* KMnO4 (Pnma): r²SCAN+U volume per atom 16 Å³ per atom [measured: volume 16.20 Å³/atom (diffraction)]